fluorite-type NiSi₂(110) slab, 7.7 Å film; DFT-PBE; mean nearest-neighbor separation 2.335 Å; separation of the film's two opposite outermost atomic planes 5.754 Å; shortest interatomic distance d_min 2.294 Å
rhombohedral TiTaC₂ (space group R-3m, No. 166), W on the Ta site, 1 in 8; DFT-r2SCAN; D(E) averaged from about 0.4 eV below to about 0.4 eV above EF 0.284 states/eV per atom
rhombohedral InAlPAs (space group R3m, No. 160), Hg on the In site, 1 in 7; revTPSS (remark: doubtful: it includes the strain energy of another functional's geometry); substitutional energy 1.56 eV
tetragonal In₃P₂As(100) slab (space group I-4m2, No. 119), 8.5 Å film; DFT-HSE06; calculated bandgap energy 1.70 eV
tetragonal BSbO₄ (space group I-4, No. 82), neutral missing B atom, 24-atom cell, from the pure elements; DFT-PBEsol (remark: doubtful: two programs disagree under PBEsol); defect formation enthalpy ΔHf 10.36 eV
hcp Co(0001) slab (space group P6₃/mmc, No. 194), 18.1 Å film; PW91 (remark: doubtful: it includes the strain energy of another functional's geometry); surface energy 2.11 J m-2 [observed: Co (β (HCP), P63/mmc): mean surface energy = 2.1 J/m²]
orthorhombic YbSi(001) slab (space group Cmcm, No. 63), 5.8 Å film; r2SCAN+rVV10; D(E) averaged from about 0.2 eV below to about 0.2 eV above EF 1.050 states/eV per atom
ordered GeSe₀.₇₅S₀.₂₅, sheet; DFT-HSE06; E_vac − E_VBM 4.85 eV
GeSiP2 (space group Cm); PBE+D3(BJ); minimum optical phonon frequency ω_min at the Γ point (imaginary modes negative) 83.95 cm⁻¹
rhombohedral TiAlO₃(11-20) slab (space group R3c, No. 161), 5.0 Å film; DFT-PBEsol; E_vac − EF 3.66 eV
Ca2BiNbO6 (space group Amm2), W substituting for Nb, 1 in 4; DFT-r2SCAN; calculated width of the largest electronic gap close to EF 2.103 eV; calculated energy gap between occupied and unoccupied states 1.120 eV
trigonal Mg₄TiSiO₈ (space group P3m1, No. 156), F on the O site (site 1 of 4), 12.5% F; DFT-r2SCAN; M_tot per cell 1 Bohr magnetons; maximum spin magnetic moment on a single atom 0.653 Bohr magnetons
trigonal PtPdTe₄ (space group P-3m1, No. 164), Br on the Te site (next to 3 Pt), 1 in 16; DFT-PBEsol; D(E) averaged from about 0.4 eV below to about 0.4 eV above EF 0.460 states/eV per atom
monoclinic PtPd(100) slab (space group C2/m, No. 12), 9.1 Å film; EAM (force field); surface energy 1.87 J m-2
trigonal NiAg₃Al₆ (space group P-3m1, No. 164); MACE-MPA-0 (machine-learned potential); ΘD (elastic) 282.7 K
SnGeSi14 (space group P-4m2); DFT-PBE; calculated width of the largest electronic gap close to EF 0.326 eV; calculated energy gap between occupied and unoccupied states 0.326 eV
LaAl2Ge2 (space group P-3m1); DFT-PBE; unit-cell parameter a 4.333 Å; lattice parameter c 7.010 Å [observed: a = 4.297, c = 7.013 Å (powder, X-ray diffraction)]
In₅GaTe₆, sheet; HSE06@PBE; calculated bandgap energy 2.17 eV
tetragonal SrCaTi₂O₆ (space group I-42m, No. 121); DFT-PBEsol; ρ 4.646 g/cm³; mean nearest-neighbor separation 2.057 Å; unit-cell parameter a 5.407 Å; lattice parameter c 7.809 Å; avg. distance from Sr to its 12 NNs 2.735 Å; avg. distance from Ca to its 12 NNs 2.728 Å
B2Te5 (space group I4/m), (100) surface, 4.0 Å film; DFT-PBEsol (remark: doubtful: it includes the strain energy of another functional's geometry); surface energy 0.37 J m-2
CoPd (space group C2/m), (100) surface, 8.7 Å film; DFT-PBE; magnetic moment per atom 1.15 μB per atom
rhombohedral InGa₂Al₂Sb₅(11-20) slab (space group R3m, No. 160), 8.9 Å film; DFT-r2SCAN; E_vac − E_VBM 4.92 eV
AlBN2 (space group R3m), neutral Al-on-B antisite, 28-atom cell, from the pure elements; DFT-PBEsol; defect formation enthalpy ΔHf -1.16 eV
CdSbS2Br (space group C2/m); PBE0; calculated width of the largest electronic gap close to EF 3.027 eV; calculated energy gap between occupied and unoccupied states 3.027 eV
rhombohedral GeSiCSn (space group R3m, No. 160); DFT-PBE; D(E) averaged from about 0.2 eV below to about 0.2 eV above EF 0.031 states/eV per atom
orthorhombic Fe₅Ni(100) slab (space group Cmmm, No. 65), 8.1 Å film; DFT-PBE; surface energy 2.24 J m-2
rhombohedral SnHgSeTe (space group R3m, No. 160), sheet, 2 layers; PBEsol+D3 (remark: doubtful); E_vac − EF 4.64 eV
monoclinic InGa₅Te₆ (space group Cm, No. 8), sheet, 2 layers; rev-vdW-DF2; calculated bandgap energy 1.12 eV
monoclinic Bi₃SbSeTe₅(010) slab (space group Cm, No. 8), 6.5 Å film; DFT-PBE (remark: doubtful: the cell's symmetry or starting geometry may have kept it from a lower structure); EA 3.86 eV
B2 FeRh (space group Pm-3m), (110) surface, 6.3 Å film; DFT-PBEsol; mean nearest-neighbor separation 2.532 Å; separation of the film's two opposite outermost atomic planes 4.268 Å; shortest interatomic distance d_min 2.493 Å
zinc-blende AlAs (space group F-43m), (110) surface, 10.1 Å film; DFT-PBE; E_vac − E_VBM 5.32 eV [observed: AlAs (F-43m): ionisation energy = 6 eV]
Te2GeO6 (space group P21/c), P substituting for O (site 2 of 3), 1 in 24; DFT-HSE06 (remark: doubtful); calculated width of the largest electronic gap close to EF 2.071 eV